Calculated properties

paraelectric LiNbO3 [R-3c]
functional: DFT (PBE)
formation energy per atom: -2.56 eV per atom
experimental value: LiNbO3 (hexagonal, R3c): formation enthalpy = -1365.2 kJ/mol (298 K)

Cr<sub>2</sub>S<sub>2</sub>Se, 2D sheet
functional: PBE+D3(BJ)
vertical height h between the lowest and highest atoms: 6.698 Å

MoTe<sub>2</sub>, 2D sheet, bilayer, parallel stacking, Te above a hollow site
functional: DFT (LDA)
adhesion energy between the two layers: 0.218 J m-2

L12 GaNi<sub>3</sub>
functional: r2SCAN+rVV10
density of electronic states g(E) within roughly 0.4 eV on either side of the Fermi level: 0.687 states/eV per atom
spin polarisation near the Fermi level: -53.17 %
largest local magnetic moment (spin contribution): 0.365 μB

CHf<sub>2</sub>N [P4/mmm, #123], superlattice, 3/3 stacking
functional: DFT (PBE)
remark: doubtful: the k-mesh, or the interpolation on it, may be too coarse
density of electronic states g(E) within roughly 0.4 eV on either side of the Fermi level: 0.228 states/eV per atom

Zn2STe [P3m1]
functional: PET-OMat-S (machine-learned potential)
V/N: 24.8 Å³/atom

ordered In<sub>0.5</sub>Ga<sub>0.5</sub>Se, 2D sheet, 180°-twisted bilayer, Se-on-Ga stacking
functional: PBE+D3(BJ)
unit-cell edge length a: 3.898 Å
mean nearest-neighbour distance: 2.574 Å
vertical height h between the lowest and highest atoms: 13.32 Å
vertical separation of the two layer centers: 8.201 Å

AgAuCuIn [Pmm2, #25], superlattice, 1/1 stacking
functional: DFT (PBE)
density of electronic states g(E) within roughly 0.4 eV on either side of the Fermi level: 0.296 states/eV per atom

AlCGaO [R3m, #160], superlattice, 2/2 stacking
functional: DFT (r2SCAN)
remark: doubtful: it includes the strain energy of another functional's geometry
formation energy per atom: -0.91 eV per atom

InSe, 2D sheet, 180°-twisted bilayer, Se-on-In stacking
functional: PBE+D3
conduction band minimum below the vacuum level: 4.57 eV

Mo2Co3Pt3 [P-4m2]
functional: DFT (PBE)
formation energy per atom: -0.06 eV per atom

PbSnF2I2 [P4mm]
functional: DFT (LDA)
orientationally averaged effective hole mass (harmonic average): 0.657 m_e

C, 2D sheet
functional: DFT (PBEsol)
remark: doubtful
vacuum work function: 4.33 eV

YNiCo [Imma]
functional: MACE-MPA-0 (machine-learned potential)
V/N: 15.4 Å³/atom

S<sub>2</sub>W, 2D sheet, 2L, θ = 180°, S atop S
functional: PBE+D3(BJ)
conduction band minimum below the vacuum level: 3.81 eV

ordered CdS<sub>0.5</sub>Te<sub>0.25</sub>Se<sub>0.25</sub> [I-42m, #121]
functional: DFT (PBE)
orientationally averaged effective hole mass (harmonic average): 0.174 m_e

rutile O<sub>2</sub>V
functional: DFT (PBEsol)
V/N: 9.6 Å³/atom
experimental value: volume = 9.77 Å³/atom (diffraction)

ordered W<sub>0.5</sub>Mo<sub>0.5</sub>SeS [P-6m2, #187], superlattice, 2/2 stacking
functional: GFN1-xTB (tight binding)
bulk modulus: 54 GPa

InSbSe<sub>2</sub>Te, 2D sheet, 180°-twisted bilayer, Te-on-Se stacking
functional: hybrid DFT (HSE06)
remark: doubtful
ionization potential: 5.94 eV

FeCo3 [Pmm2]
functional: DFT (PBE)
unit-cell edge length a: 2.498 Å
length of lattice vector b: 4.111 Å
c: 4.319 Å
mass density: 8.709 g/cc
mean nearest-neighbour distance: 2.486 Å
mean bond length at the Fe site for 12-fold coordination: 2.505 Å

cubic perovskite O<sub>3</sub>SnSr
functional: WC
computed band gap E<sub>g</sub>: 0.96 eV
experimental value: O3SnSr (Pnma): band gap = 4.0 eV (approximate value)

ordered TaMo<sub>0.5</sub>W<sub>0.5</sub>N<sub>2</sub> [P-6m2, #187], superlattice, 2/2 stacking
functional: DFT (r2SCAN)
mass density: 13.78 g/cc
mean nearest-neighbour distance: 2.200 Å
unit-cell edge length a: 2.908 Å
c: 22.95 Å
mean bond length at the Mo site for 6-fold coordination: 2.210 Å
mean bond length at the W site for 6-fold coordination: 2.197 Å

ClZr, 2D sheet, 2L, θ = 180°, Cl atop Cl
functional: PBE+D2
vacuum work function: 3.89 eV

CoCu<sub>4</sub>IrNi<sub>2</sub> [Pc, #7], superlattice, 2/2 stacking
functional: PET-OMat-S (machine-learned potential)
bulk modulus: 173 GPa